When a two-dimensional structure of epsilon-InSe (P6̄m2) (1 layer) is calculated with HSEsol, the calculated band gap is 2.43 eV. Experiment gives InSe (P-6m2) an optical gap of 1.9 eV (film, 2 layers, 300 K, photoluminescence).